DFT results

crystal; symmetry; case; theory; remark; result; lab value
Pd2Au3In2Ge3; P2/m; -; PET-OMat-S (machine-learned potential); -; atomic volume 19.7 Å^3/atom; -
diamond-cubic Ge; Fd-3m; -; WC; -; bulk modulus 68 GPa; bulk modulus = 77 GPa (298 K)
AlB2N3; Cm; at 12 GPa; HSE06@PBE; -; theoretical electronic band gap 4.17 eV; -
SnSSe; -; 2D slab; MS2; -; ionisation energy 6.39 eV; -
orthorhombic CdSeO₃; Pnma; sheared by +2.25% between the [010] and [100] axes; MACE-MPA-0 (machine-learned potential); -; "total energy per atom referenced to zero strain 0.336 meV/atom; τ 0.337 GPa"; -
tetragonal Li₂InSb; P4/mmm; -; PBEsol; -; lowest zone-center optical phonon frequency (negative if imaginary) 70.24 1/cm; -
tetragonal NaMgAs; P4/nmm; ε_biax = +2.4% in the (001) plane; revPBE+D3(BJ); -; atomic volume 22.3 Å^3/atom; unstrained NaMgAs (P4/nmm): volume = 23.26 Å³/atom (diffraction)
CdZn4S4Te; R3m; -; PBE; -; atomic volume 22.9 Å^3/atom; -
orthorhombic Ag₂CuSn; Pmm2; ε_biax = +3% in the (010) plane; PBE; -; "maximum first-shell bond length around silver 3.094 Å; perpendicular strain ε_⊥ along the (010) normal -2.717 %"; -
wurtzite SnC; P63mc; +1.5% biaxial strain in the (0001) plane, other dimensions held; PET-MAD-S 1.6 (machine-learned potential); -; "total energy per atom referenced to zero strain 7.689 meV/atom; average in-plane stress (tensile positive) 4.937 GPa"; -
trigonal BaCdAlSi₂; P3m1; -; MACE-MPA-0 (machine-learned potential); without LO-TO splitting; highest optical phonon frequency at Γ 283 1/cm; -
Ba-122 (BaFe₂As₂); -; -; PBE; -; enthalpy of formation -0.56 eV/atom; -
hexagonal AlB₃N₄; P-6m2; -; PBE+D3; -; atomic volume 11.1 Å^3/atom; -
tetragonal Ba₂SnTiO₆; P4/mmm; at 8 gigapascals; PBE; -; "lattice parameter a 5.699 Å; cell length c 4.051 Å; mass density 6.780 g/cm3; mean nearest-neighbour distance 2.156 Å; avg. NN distance at the Sn site (6 neighbors) 2.057 Å"; -
CsCaClI2; P4/mmm; -; PBE; -; average electron effective mass 0.62 mₑ; -
GaSb₃Te₆; -; 2D slab; PBEsol; doubtful; electron work function 4.99 eV; -
orthorhombic CsPtNiF₆; Imma; -; PBE+U; -; maximum spin magnetic moment on a single atom 1.840 Bohr magnetons; -
tetragonal KMgYN₂; P-4m2; at 2 gigapascals; PBEsol; -; static dielectric constant κ 10.8; -
orthorhombic Ba₂SrHf₃O₉; Cmmm; -; MACE-MPA-0 (machine-learned potential); -; atomic volume 14.6 Å^3/atom; -
tetragonal SnCdSe₂; P4/mmm; -2.4% uniaxial strain parallel to [001]; MS2; -; "mean density of states in a window of roughly ±0.2 eV centred on E_F 0.181 states/eV per atom; total energy per atom referenced to zero strain 5.989 meV/atom; stress along the uniaxial loading direction (positive for tension) -3.375 GPa"; -
trigonal Sc₂Ge₂O₅; P-3m1; -; r²SCAN+rVV10; -; average electron effective mass 0.60 mₑ; -
tetragonal ordered PbSe₀.₅Te₀.₅; P4mm; -; r2SCAN; -; lowest zone-center optical phonon frequency (negative if imaginary) -41.39 1/cm; -
β-quartz GeO2; P6222; -; PBE; doubtful; orientationally averaged effective hole mass (harmonic average) 3.640 mₑ; -
tetragonal Mg₄Ir₁₀CoNiB₄; P4/m; -; MACE-MPA-0 (machine-learned potential); -; atomic volume 12.8 Å^3/atom; -
rhombohedral Ga₃NO₃; R-3m; +1% uniaxial strain parallel to [11-20]; GFN1-xTB (tight binding); -; "total energy per atom referenced to zero strain 0.592 meV/atom; stress along the uniaxial loading direction (positive for tension) 1.654 GPa"; -
monoclinic Al₄SnO₈; C2/m; ε_biax = +1.5% in the (001) plane; PBEsol; -; "maximum first-shell bond length around aluminum 2.049 Å; perpendicular strain ε_⊥ along the (001) normal -0.887 %"; -
hexagonal Ta₅Si₃; -; under biaxial strain of +2% in the (0001) plane, other dimensions fixed; PET-OMAD-S (machine-learned potential); -; "total energy per atom referenced to zero strain 19.16 meV/atom; average in-plane stress (tensile positive) 9.253 GPa"; -
wurtzite CdS; -; -; r2SCAN; -; lowest zone-center optical phonon frequency (negative if imaginary) 42.25 1/cm; -
In3GaSe3S; -; sheet, -2.4% biaxial strain in its plane; LDA; -; average electron effective mass 0.19 mₑ; -
hexagonal Nb₃C₂; P6₃/mmc; -; PBEsol; -; mean density of states in a window of roughly ±0.2 eV centred on E_F 0.680 states/eV per atom; -
orthorhombic Al₃PAs₂; C222₁; -; PET-OMat-S (machine-learned potential); -; enthalpy of formation -0.53 eV/atom; -
orthorhombic ordered Hf₀.₇₅Zr₀.₂₅O₂; Cmmm; -; r2SCAN; -; maximum first-shell bond length around hafnium 2.188 Å; -